DFT results

| compound | space group | system | measured | functional | remark | average volume per atom [Å³/atom] |
|---|---|---|---|---|---|---|
| NiSb4Te7 | P-3m1 | at 4 GPa | - | rev-vdW-DF2 | - | 27 |
| C16H22Br6F2N2Si | P-1 | - | - | r²SCAN+rVV10 | - | 12 |
| Ti2Co3Ni2Al3 | P4mm | at 4 GPa | - | PET-OMat-S (machine-learned potential) | - | 12 |
| Zr2Pt2GaBi | I-42d | -1% biaxial strain in the (110) plane | - | HSE | - | 21 |
| VMoNi8 | P4/m | - | - | HSE | - | 11 |
| Sn3Cd3STe5 | Cm | - | - | r²SCAN | - | 29 |
| Ir2Ni | P-3m1 | - | - | GGA-PBEsol | - | 13 |
| Y4SnPTe2 | Imma | - | - | r²SCAN | - | 28 |
| rock-salt HgTe | Fm-3m | - | HgTe (F-43m): volume 33.85 Å³/atom (diffraction) | WC | - | 27 |
| Fe5Pt2PdNi2 | P4/mmm | -1.2% biaxial strain in the (100) plane | - | GGA-PBEsol | - | 12 |
| Sr4In2Zn6Sn3Ge5 | Fmm2 | +1.5% biaxial strain in the (001) plane | - | GGA-PBEsol | - | 23 |
| Ti2Se3 | R-3m | - | - | r²SCAN+rVV10 | - | 21 |
| LiGaC | P63/mmc | - | - | PET-OMAD-S (machine-learned potential) | - | 12 |
| Be3ZnTe3S | Ima2 | - | - | r²SCAN | - | 22 |
| RbLiCuAs | P21/m | +1% biaxial strain in the (001) plane | - | r²SCAN | - | 26 |
| VMn2Ge | P4/mmm | - | - | SevenNet-0 (machine-learned potential) | doubtful: it relaxed to a cell whose proportions differ from the given one's by over 8% | 12 |
| TaMoCo4 | P-3m1 | - | - | GGA-PBEsol | - | 12 |
| ordered InAs0.4P0.4Sb0.2 | P1 | P1 order with 56% unlike pairs | - | MACE-MPA-0 (machine-learned potential) | - | 29 |
| MoTa2Nb4 | C2/m | - | - | PET-MAD-S 1.6 (machine-learned potential) | - | 18 |
| Ag2ZnSnSeTe3 | Cm | - | - | r²SCAN | - | 31 |
| InAl5SbAs5 | P3m1 | - | - | r²SCAN+D3(BJ) | - | 24 |
| cubic KNbO3 | - | +0.5% uniaxial strain along [001] | unstrained KNbO3 (P4mm): volume 12.98 Å³/atom (diffraction) | r²SCAN | - | 13 |
| TlRuCrO6 | P312 | - | - | SevenNet-0 (machine-learned potential) | - | 12 |
| CrPSe4 | C2/m | - | - | r²SCAN+rVV10 | - | 21 |
| NpAl3 | Pm-3m | - | - | GGA-PBEsol | not the ground state | 19 |
| LuGaAl2O6 | P4/mmm | - | - | SevenNet-l3i5 (machine-learned potential) | - | 10 |
| InGaP2 | P3m1 | +3% biaxial strain in the (0001) plane | - | MACE-MPA-0 (machine-learned potential) | - | 25 |
| Hf5C4O | R-3m | - | - | HISS | - | 12 |
| C18H14N2O2S2 | P21/c | - | volume 10.31 Å³/atom (296 K, diffraction) | r²SCAN+D3(BJ) | - | 10 |
| Ti6Tl2O | Fm-3m | - | - | SevenNet-0 (machine-learned potential) | - | 17 |
| C6H6O4 | P21 | at 1 GPa | C6H6O4 (P21) at ambient pressure: volume 9.73 Å³/atom (173 K, diffraction) | HSE06+D3 | - | 9 |
| Ir5Sn2 | P4/mmm | - | - | HSE | - | 17 |